Calculated properties

[DFT-r2SCAN] HfTiS4 in P2/m, no. 10 (remark: doubtful): electron effective mass = 0.61 m₀
[DFT-PBE] Sc2Pt3Si2 in Pbam, no. 55, neutral platinum vacancy (4-fold site), 28-atom simulation cell, with respect to the elemental phases: formation enthalpy = 2.78 eV
[LDA (VWN)] TaMoSe4 in Cm, no. 8, two-dimensional structure, 2-layer-thick film: calculated energy gap = 0.00 eV
[PBE+D3(BJ)] BiSbS3 in Pnma, sheet, 2 layers: average nearest-neighbour interatomic distance = 2.585 Å, vertical height h between the lowest and highest atoms = 10.51 Å, average layer-to-layer distance = 5.636 Å
[PBE+D3(BJ)] Bi2OS2 in P4/nmm, no. 129, two-dimensional structure, 1L: conduction band minimum below the vacuum level = 4.06 eV
[DFT-PBEsol] TiZrCN in R3m, no. 160: D(E) averaged from about 0.4 eV below to about 0.4 eV above EF = 0.325 states/eV per atom
[DFT-r2SCAN] Zr2TaC in P63/mmc, no. 194, oxygen-for-carbon substitution, 12.5% O-doped: length of lattice vector a = 3.216 Å, cell length c = 15.48 Å, mean dopant–neighbour distance over the 6 closest atoms = 2.306 Å, change in average atomic volume = -0.177 %
[DFT-PBEsol] CuAuTe in Cmcm, (010) surface, 17.7 Å film: average nearest-neighbour interatomic distance = 2.558 Å, slab thickness between the outermost nuclei = 16.90 Å, smallest interatomic separation = 2.477 Å
[DFT-PBE] TaTiSi2 in Cmmm, no. 65: cell volume per atom = 15.3 Å³ per atom
[DFT-PBEsol] PbSn in Pmma, no. 51: formation enthalpy = 0.18 eV atom⁻¹
[DFT-PBEsol] wurtzite aluminum antimonide in P63mc, no. 186, (10-10) slab, 7.5 Å thick: average nearest-neighbour interatomic distance = 2.632 Å, slab thickness between the outermost nuclei = 5.615 Å, smallest interatomic separation = 2.593 Å
[DFT-PBEsol] WTiO4 in Imm2, (100) surface, 8.0 Å film: average nearest-neighbour interatomic distance = 1.822 Å, slab thickness between the outermost nuclei = 6.887 Å, smallest interatomic separation = 1.757 Å
[DFT-PBE] PtNiGeSi in P4mm, no. 99, (1 1 0) slab, 9.5 Å thick: calculated energy gap = 0.00 eV
[DFT-PBE] GeSiCSn in P3m1, (11-20) surface, 5.6 Å film: average nearest-neighbour interatomic distance = 2.063 Å, slab thickness between the outermost nuclei = 4.730 Å, smallest interatomic separation = 1.779 Å
[DFT-r2SCAN] K5SnAs3 in P21/c, neutral Sn interstitial, 36-atom cell: displacement d_max of the most displaced host atom = 1.771 Å
[DFT-PBE] reidite (ZrSiO4) in I41/a, In substituting for Zr, 12.5% In (remark: doubtful: the moment doesn't fit the electron count, so bands are partly filled on this k-mesh): net μ_spin per cell = 0.555 μ_B, largest atomic spin magnetic moment = 0.031 μ_B
[optB88-vdW] RuCoNiGe6 in P3m1, no. 156, indium-for-germanium substitution (next to 1 Co, 6 Ge and 3 Ru), substitution level 1/24 (remark: doubtful: it includes the strain energy of another functional's geometry): energy of substitution = -0.10 eV
[PET-OMat-S (machine-learned potential)] TiVSi2 in Immm, no. 71, (1 0 0) slab, 6.8 Å thick: surface energy per unit area = 1.71 J m⁻²
[DFT-HSE06] CsCl-type CsI in Pm-3m, (110) surface, 6.4 Å film: calculated minimum direct band gap = 4.412 eV [measured: bulk CsI (B2 (CsCl-type), Pm-3m): band gap 6.3 eV]
[MACE-MPA-0 (machine-learned potential)] Mn2FeNi in P4/mmm: min. optical phonon freq. at Γ (imag. as negative) = 169.1 cm⁻¹
[DFT-r2SCAN] TiGeSi in P2, no. 3: D(E) averaged from about 0.4 eV below to about 0.4 eV above EF = 0.342 states/eV per atom
[r²SCAN+D3(BJ)] Ga2SeS, sheet (remark: doubtful): conduction band minimum below the vacuum level = 3.50 eV
[DFT-PBE] TiPtGe2 in Pmc21, no. 26: calculated energy gap = 0.00 eV
[PBE+D3(BJ)] InS (indium monosulfide) in C2/m, no. 12, two-dimensional structure, 2-layer-thick film: average nearest-neighbour interatomic distance = 2.549 Å, vertical height h between the lowest and highest atoms = 7.428 Å, average layer-to-layer distance = 4.377 Å
[r²SCAN+D4] corundum-type indium sesquioxide, (0001) slab, 9.7 Å thick: calculated minimum direct band gap = 1.967 eV [measured: bulk In2O3 (cubic bixbyite, Ia-3): band gap 2.9 eV]
[DFT-PBEsol] Li8Na4HgPb3 in Pm-3m, no. 221: D(E) averaged from about 0.4 eV below to about 0.4 eV above EF = 0.362 states/eV per atom
[DFT-PBEsol] FeCo8Se4S4 in I4/mmm, no. 139: crystal density = 6.665 g/cm3, average nearest-neighbour interatomic distance = 2.204 Å, length of lattice vector a = 6.900 Å, cell length c = 10.17 Å, average distance between S and its 4 nearest neighbours = 2.182 Å, average distance between Se and its 4 nearest neighbours = 2.244 Å
[DFT-PBEsol] Sn2GeSi5 in R3m, neutral Sn-on-Ge antisite, 32-atom cell: D(E) averaged from about 0.4 eV below to about 0.4 eV above EF = 0.076 states/eV per atom
[DFT-r2SCAN] AlN (aluminum nitride) in Fm-3m, no. 225: formation enthalpy = -1.43 eV atom⁻¹ [measured: AlN (hexagonal, P63mc): formation enthalpy -318 kJ/mol (298 K)]
[DFT-PBE] AlInO3 in P63/mmc, (10-10) surface, 5.7 Å film: VBM depth below vacuum = 5.99 eV
[DFT-PBE] CuIn5O8 in F-43m, no. 216, neutral indium vacancy (4-fold site), 28-atom simulation cell, with respect to the elemental phases: formation enthalpy = 5.37 eV
[PBE+D3(BJ)] BiSb3Se2Te4 in Cm: length of lattice vector a = 19.76 Å, unit-cell edge length b = 4.214 Å, cell length c = 7.308 Å, crystal density = 6.830 g/cm3, average nearest-neighbour interatomic distance = 2.989 Å, conventional unit-cell parameter β = 96.99 °